Task: estimate the HSE06 result for IrTaO4 in Imma.
Answer: theoretical minimum direct energy gap 1.81 eV

Task: estimate the PBE result for Be12C3N4 in No. 146.
Answer: theoretical minimum direct energy gap 2.46 eV

Q: What does HSE06 give for potassium tellurate(IV) in No. 157?
A: The theoretical minimum direct energy gap is 5.38 eV, the density is 3.57 g/cc and the energy relative to the most stable decomposition products is 84 meV atom⁻¹.

Q: What does HSE06 give for cadmium tetraphosphide in No. 14?
A: The theoretical minimum direct energy gap is 1.21 eV.
Experimentally, it has a band gap of 0.91 eV.

Q: What does HSE06 give for barium diselenide in No. 140?
A: The theoretical minimum direct energy gap is 2.37 eV, the density is 5.17 g/cc and the energy relative to the most stable decomposition products is 18 meV atom⁻¹.
When BaSe2 (ThC2 type, C2/c) is measured, the density is 4.94 g/cm³ (X-ray diffraction).

Q: What does r2SCAN+U give for barium monoferrite in No. 4?
A: The theoretical minimum direct energy gap is 3.59 eV.

Task: estimate the HSE06 result for BaHgSe2 in Pmc21.
Answer: theoretical minimum direct energy gap 1.60 eV
Measurements on it find a band gap of 1.56 eV (optical diffuse reflectance spectroscopy).

Task: estimate the HSE06 result for Y3SBr7 in No. 156.
Answer: theoretical minimum direct energy gap 4.29 eV

Task: estimate the HSE06 result for CuB3Se5 in P1.
Answer: theoretical minimum direct energy gap 2.90 eV

Task: estimate the r2SCAN result for KSnBi in No. 186.
Answer: theoretical minimum direct energy gap 0.23 eV

Q: What does HSE06 give for RbBiMgPdO6 in No. 149?
A: The theoretical minimum direct energy gap is 3.83 eV.

Task: estimate the HSE06 result for SrCuScSe3 in No. 63.
Answer: theoretical minimum direct energy gap 1.84 eV

Q: What does HSE06 give for Tl3AsI6 in Fm-3m?
A: The theoretical minimum direct energy gap is 0.70 eV.

Q: What does r2SCAN give for NaBaFeF5 in No. 139?
A: The theoretical minimum direct energy gap is 0.95 eV.

Task: estimate the HSE06 result for BeH(BH4) in No. 5.
Answer: theoretical minimum direct energy gap 7.03 eV

Q: What does r2SCAN+U give for Mg2Cr(PO4)2 in P21/c?
A: The theoretical minimum direct energy gap is 2.46 eV.